DFT results

We ran DFT-PBEsol on bcc Fe (Im3̄m) and found that its elastic stiffness coefficient c12 is 170.5 GPa, its elastic stiffness coefficient c44 is 129.6 GPa, its largest atomic spin magnetic moment is 2.146 Bohr magnetons, its Hill-averaged Poisson ratio is 0.298, its longitudinal acoustic velocity (polycrystalline average) is 6.473 km/s and its transverse wave speed c_T in a polycrystalline solid is 3.474 km/s. In the lab, it shows a C12 of 141 GPa (α, single crystal), a C44 of 117 GPa (single crystal, 298 K), an ordered moment of 2.175 μB (α, for Fe, 300 K, spin moment), a Poisson's ratio of 0.29 (polycrystal, 295 K), a longitudinal speed of sound of 5957 m/s (293 K, soft iron) and a transverse speed of sound of 3.24 km/s (α, 298 K). We ran DFT-PBEsol on Co (Fm-3m) and found that its elastic stiffness coefficient c12 is 196.1 GPa, its elastic stiffness coefficient c44 is 163.2 GPa, its largest atomic spin magnetic moment is 1.630 Bohr magnetons, its Hill-averaged Poisson ratio is 0.295, its longitudinal acoustic velocity (polycrystalline average) is 6.469 km/s and its transverse wave speed c_T in a polycrystalline solid is 3.489 km/s. Measurements on Co (Fm-3m) find a C12 of 160 GPa (298 K), a C44 of 92 GPa (298 K) and a Poisson's ratio of 0.337 (β (fcc), 298 K). Measurements on Co (P63/mmc) find a longitudinal speed of sound of 5.88 km/s (293 K) and a transverse speed of sound of 3.04 km/s. Measurements on Co (cubic close-packed (fcc), nanocrystalline, Fm-3m) find an ordered moment of 1.8 μB (film, 21.6 nm, for Co, 300 K, SQUID magnetometry).